Simulation summary

cesium hexafluoroniobate in R-3, No. 148; r²SCAN0; volume per atom 18 Å3/atom; vs measured: volume = 18.22 Å³/atom (diffraction)